compound, space group, case, functional, result, measured
ErCoAgB₂, #119, -, MACE-MPA-0 (machine-learned potential), bulk modulus B 138 GPa, -
delta3-molybdenum mononitride, -, (0001) plane strained biaxially by +1%, DFT-LDA, average DOS within approximately ±0.4 eV of the Fermi level 0.389 states/eV per atom; strain energy 3.720 meV/atom; direction-averaged in-plane stress σip (positive for tension) 6.386 GPa, -
InCuO, P-42m, -, GGA-PBE, lattice parameter a 4.404 Å; unit cell dimension c 11.11 Å; crystal density 5.994 g/cm^3; average nearest-neighbor distance ⟨dNN⟩ 2.028 Å, -
CaCo6B4, P6/mmm, -, GGA-PBE, V/N 11.3 Å^3/atom, -
CoNiSe₂, #164, (0001) plane strained biaxially by -1%, WC, average DOS within approximately ±0.2 eV of the Fermi level 0.852 states/eV per atom; mean Fermi velocity ⟨vF⟩ 3.259 10⁵ m/s, -
Pt₅PdGe₂Si, #38, under 6 GPa pressure, GGA-PBEsol, average DOS within approximately ±0.2 eV of the Fermi level 0.212 states/eV per atom, -
BaCaVO₄, #107, -, r2SCAN meta-GGA, average DOS within approximately ±0.2 eV of the Fermi level 0.354 states/eV per atom; near-EF spin polarization 94.37 %; maximum atom-resolved spin moment 0.973 μB, -
CaIn, #221, -, DFT-LDA, V/N 26.4 Å^3/atom, -
CrVAs2, P-3m1, -, PET-OMat-S (machine-learned potential), V/N 15.8 Å^3/atom, -
SrHfSb2Se2, P4mm, -, GGA-PBEsol, V/N 25.0 Å^3/atom, -
ZnIn2S4, Fd-3m, +1.6% uniaxial strain along [111], DFT-LDA, V/N 20.8 Å^3/atom, unstrained ZnIn2S4 (Fd-3m): volume 21.21 Å³/atom (diffraction)
Ge₂HfSiO₆, #107, under 6 GPa pressure, GGA-PBEsol, electron effective mass m* 0.36 m0, -